ErHg in Pm-3m
functional: DFT (PBE)
formation energy: -0.50 eV per atom

K3AlTe3 in P21/c
functional: r²SCAN+rVV10
formation energy: -1.11 eV per atom

KLi2AlF6 in R-3
functional: DFT (r2SCAN)
formation energy: -3.46 eV per atom

LiAg3Mn2O6 in C2/m
functional: DFT (PBE)
formation energy: -1.23 eV per atom

Ba2HfO4 in I4/mmm
functional: DFT (r2SCAN)
formation energy: -3.42 eV per atom

TlPdCl3 in Cmcm
functional: hybrid DFT (HSE06)
formation energy: -0.77 eV per atom

RbWF7 in R3
functional: DFT (PBE)
formation energy: -2.79 eV per atom

InTeBr in P2_1/c
functional: DFT (PBE)
formation energy: -0.58 eV per atom

UIr3B2 in P6/mmm
functional: DFT (PBE)
formation energy: -0.50 eV per atom

K3Cu3Mn2O10 in Cm
functional: r²SCAN+U
formation energy: -1.45 eV per atom

calcium metaborate in Ama2
functional: DFT (PBE)
formation energy: -2.65 eV per atom
experiment: CaB2O4 (orthorhombic): formation enthalpy = -2077 kJ/mol, or -3.075 eV/atom (298 K)

RbNaFe2O4 in C222_1
functional: DFT (PBE)
formation energy: -1.48 eV per atom

LiBaAgS2 in I-4m2
functional: r²SCAN+rVV10
formation energy: -1.45 eV per atom

K2AsH in Cmcm
functional: r²SCAN+rVV10
formation energy: -0.48 eV per atom

Rb2PdBi2 in Cmcm
functional: r²SCAN+rVV10
formation energy: -0.46 eV per atom

KPd2Ge2 in I4/mmm
functional: DFT (r2SCAN)
formation energy: -0.39 eV per atom

PdZrF6 in R-3
functional: DFT (PBE)
formation energy: -2.73 eV per atom

RbZnBi in P6_3/mmc
functional: DFT (r2SCAN)
formation energy: -0.38 eV per atom

SrFe2O4 in I-4
functional: r²SCAN+U
formation energy: -2.08 eV per atom

Zr5Sn3N in P6_3/mcm
functional: DFT (PBE)
formation energy: -0.86 eV per atom

Pt3Pb2S2 in R-3m
functional: DFT (r2SCAN)
formation energy: -0.41 eV per atom

TaS8 in P1
functional: r²SCAN+rVV10
formation energy: -0.36 eV per atom

NaLiGa2Te4 in Amm2
functional: HSEsol
formation energy: -0.64 eV per atom

Gd3Pd4 in R-3
functional: DFT (r2SCAN)
formation energy: -0.86 eV per atom
experiment: formation enthalpy = -619.5 kJ/mol (powder, direct synthesis calorimetry)

MgThI5Br in P1, spin polarisation off
functional: r²SCAN+U
formation energy: -1.40 eV per atom

B3Se2S3I4 in P2/m
functional: r²SCAN+rVV10
formation energy: -0.21 eV per atom

Lu3C2Cl in P-3m1
functional: DFT (r2SCAN)
formation energy: -1.14 eV per atom

K2FeCuSb2 in P-4m2
functional: DFT (r2SCAN)
formation energy: -0.28 eV per atom

hafnium diselenide in P6_3mc
functional: DFT (PBE)
formation energy: -1.34 eV per atom

PdGa2S4 in C2/m
functional: r²SCAN+rVV10
formation energy: -0.64 eV per atom

(C12H8Cl)Cl in P-1
functional: r²SCAN+D4
formation energy: 0.05 eV per atom

Zr2OsPtSb2 in Pmn21
functional: r²SCAN+D3
formation energy: -0.92 eV per atom